Calculated properties

DFT (r2SCAN) gives Cu1 In1 S1 Se1 (I2_12_12_1, #24) a volume per atom of 23 Å³/atom.
DFT (r2SCAN) predicts that Fe3AlSi2 (P4/mmm) has a surface energy for the energetically favored orientation and termination of 2.16 J/m² and a work function of the most stable termination of the lowest-energy surface of 4.28 eV.
r2SCAN+DMFT at 600 K, paramagnetic gives eight-layer shifted hexagonal perovskite Ba8CoNb6O24 (double counting: following, kelvin: 600) a DMFT gap in the paramagnetic phase of 2.5 eV, a maximum persistent local magnetic moment along one axis in the paramagnetic state (DMFT) of 2.86 Bohr magnetons and a largest equal-time local moment along one axis in DMFT of 2.89 Bohr magnetons.
optB86b-vdW predicts that I3 La4 Pb2 (P-3m1, #164) has a formation energy from the elements of -1.0 eV atom⁻¹.
HSE06+D3 gives Si2S (Cmcm) a net spin moment of 0.0 Bohr magnetons per atom.
r2SCAN+rVV10 gives ordered HgSe0.5S0.5 (P-4m2, #115) a ρ_calc of 7.80 g/cm^3, a decomposition energy ΔEd (compound minus competing phases) of 38 meV atom⁻¹, a crystal binding energy relative to isolated atoms of 2.03 eV atom⁻¹ and a density of states at the Fermi energy of 0.01 per eV per atom.
DFT (r2SCAN) gives Ga3 Ho1 (P6_3/mmc, #194) a ρ_calc of 8.29 g/cm^3, a decomposition energy ΔEd (compound minus competing phases) of 11 meV atom⁻¹ and a density of states at the Fermi energy of 0.27 per eV per atom. When Ga3 Ho1 (δ, β-PuAl3 type, P63/mmc) is measured, the density is 8.26 g/cm³ (X-ray diffraction).
DFT (r2SCAN) predicts that Be1 Ge1 Te4 Tl2 (I-42m, #121) has a ρ_calc of 6.80 g/cm^3, a decomposition energy ΔEd (compound minus competing phases) of 22 meV atom⁻¹ and a crystal binding energy relative to isolated atoms of 2.90 eV atom⁻¹.
an estimate of Ce³⁺'s light (r2SCAN+U ΔSCF and a learned potential's force constants, scaled to measurement) gives Br3 Gd1 I3 Na3 (R3, #146) an est. Ce(III) 5d-to-4f transition energy in emission of 3.27 eV.
DFT (r2SCAN) predicts that the (0 0 1) facet of Ca1 N10 Si7 (Pc, #7) (remark: may be polar) has a surface energy γ of 2.4 J/m².
DFT (r2SCAN) predicts that NaNbO3 (R3c) has a volume per atom of 12 Å³/atom. Experiment gives NaNbO3 (R3c) a volume of 11.93 Å³/atom (84 K, diffraction).
r2SCAN+rVV10 gives the (1 1 2) facet of CuAu-ordered GaAs0.5P0.5 (P-4m2, #115) a surface energy γ of 0.9 J/m².
DFT (r2SCAN) predicts that Ag2 Fe1 Se4 Sn1 (Pmn2_1, #31) has a G-modulus of 14 GPa and a modulus of elasticity of 38 GPa.
RPBE gives the (1 0 2) facet of As2 Co1 U1 (P4/nmm, #129) a C adsorption energy (RPBE) of 2.399 eV, a DFT-RPBE CH3 adsorption energy of 0.33 eV and an E_ads(C) − E_ads(CH3) (RPBE) of 2.07 eV.
DFT (r2SCAN) gives Al2 B2 Ca1 O7 (R-3c, #167) a volume per atom of 13 Å³/atom.
DFT (r2SCAN) predicts that the (0001) facet of Co1 Mo1 (R-3m, #166) has a non-dissociative H2O adsorption energy with the r2SCAN functional of -0.90 eV.
r2SCAN+rVV10 predicts that the (1 1 0) facet of Be1 S4 Zn3 (P-43m, #215) has a VBM depth below vacuum (semi-local functional) of 6.44 eV and an electron affinity (semilocal DFT) of 3.05 eV.
r2SCAN+rVV10 predicts that 2H ε-GaSe has a net spin moment of 0.0 Bohr magnetons per atom.
DFT (r2SCAN) gives SmFe4Al8 (I4/mmm) a ρ_calc of 5.10 g/cm^3, a decomposition energy ΔEd (compound minus competing phases) of -26 meV atom⁻¹ and a density of states at the Fermi energy of 0.51 per eV per atom.
hybrid DFT (HSE06) gives B4 Dy1 Mo1 (Pbam, #55) (remark: 4f levels left out) a calculated minimum vertical gap between the valence and conduction bands of 0.60 eV.
DFT (r2SCAN) predicts that the (0001) facet of Ni6 Ta1 Zr1 (P-6m2, #187) (NM calculation) has a surface energy γ of 2.2 J/m².
DFT (r2SCAN) predicts that Sr5La5CuNi4O20 (P1) has an elongation of the equilibrium morphology of 1.01, an equilibrium crystal shape (ECS) flatness of 1.337, an area fraction of the dominant facet family in the Wulff shape of 36 %, an area-weighted mean surface energy from the Wulff construction of 1.13 J/m², an E_f of a 5 nm nanoparticle of -2.507 eV atom⁻¹ and a Wadell sphericity of the Wulff polyhedron of 0.89.
hybrid DFT (HSE06) gives Na2 O3 Si1 (Cmc2_1, #36) a calculated minimum vertical gap between the valence and conduction bands of 6.12 eV.
DFT (r2SCAN) gives Si1 W1 (P4/nmm, #129) a G-modulus of 181 GPa and a modulus of elasticity of 440 GPa.
DFT (r2SCAN) predicts that Zr5Mo (C2/m) has a ρ_calc of 7.00 g/cm^3, a decomposition energy ΔEd (compound minus competing phases) of 59 meV atom⁻¹, a crystal binding energy relative to isolated atoms of 5.65 eV atom⁻¹ and a density of states at the Fermi energy of 1.18 per eV per atom.
RPBE predicts that the (0 1 0) facet of Ag2 Pt1 Se1 (Cmcm, #63) has a DFT-RPBE CO adsorption energy of -0.04 eV, a DFT-RPBE COOH adsorption energy of 0.31 eV and a CO adsorption energy minus COOH adsorption energy using the RPBE functional of -0.35 eV.
the study of doping limits (r2SCAN, against HSE06's band edges) gives Cd1 Ga4 Sb4 Te1 (R3m, #160) a p-type Fermi-level pinning energy above the valence-band maximum of -0.26 eV, an upper limit of the Fermi level under n-type doping, measured down from the CBM of -0.26 eV and a min(n-type doping limit below CBM, p-type doping limit above VBM) of -0.26 eV.
DFT (r2SCAN) gives Cu2 Se3 Si1 Te1 Zn1 (P1, #1) a formation energy from the elements of -0.4 eV atom⁻¹.
HSE06, as a correction to r2SCAN+rVV10 gives the (1 0 0) facet of ordered GeTe0.25Se0.75 (Pmn2_1, #31) an E_vac − E_VBM (HSE06) of 4.61 eV and an EA (HSE06) of 3.73 eV.
DFT (r2SCAN) predicts that the (1 1 1) facet of Au6 Ca1 (C2/c, #15) has a work function Φ of 4.8 eV.
hybrid DFT (HSE06) predicts that β-Mg2P2O7 has a net spin moment of 0.0 Bohr magnetons per atom.
r2SCAN+rVV10 predicts that Rb1 S4 Sn1 (P2_1/c, #14) has a G-modulus of 12 GPa and a modulus of elasticity of 30 GPa.